magnesium silicon nitride (space group Pmc2_1) | DFT-r2SCAN | total (electronic + ionic) dielectric constant: 8.2; vs experiment: MgSiN2 (Pna21): static permittivity 10 (powder)
InGeSiAs (space group Pmn2_1) | r2SCAN+rVV10 | total (electronic + ionic) dielectric constant: 14.8
La2InN3 (space group C2/c) | r2SCANh | total (electronic + ionic) dielectric constant: 59.5
FeAlV2O8 (space group P-1) | r2SCAN+U, with HSE06's ε∞ | total (electronic + ionic) dielectric constant: 38.5
BaTaNbO6 (space group P3) | r2SCANh | total (electronic + ionic) dielectric constant: 16.0
BaYMnH6 (space group F-43m) | HSEsol | total (electronic + ionic) dielectric constant: 55.3
Na4SrFe3(PO4)4 (space group Pm) | r2SCAN+U, with HSE06's ε∞ | total (electronic + ionic) dielectric constant: 14.2
boron nitride (space group P-6m2) | DFT-r2SCAN | total (electronic + ionic) dielectric constant: 5.0; vs experiment: BN (phase not stated): static permittivity 7.1
ScAlF6 (space group R-3) | DFT-r2SCAN | total (electronic + ionic) dielectric constant: 5.9
CsNbWO6 (space group Cc) | DFT-r2SCAN | total (electronic + ionic) dielectric constant: 50.2
Gd2Hf4O11 (space group Cm) | r2SCAN, with HSE06's ε∞ | total (electronic + ionic) dielectric constant: 19.8
Ba6SrNi2O9 (space group I4mm) | r2SCAN+U, with PBEsol+U's ε∞ | total (electronic + ionic) dielectric constant: 37.6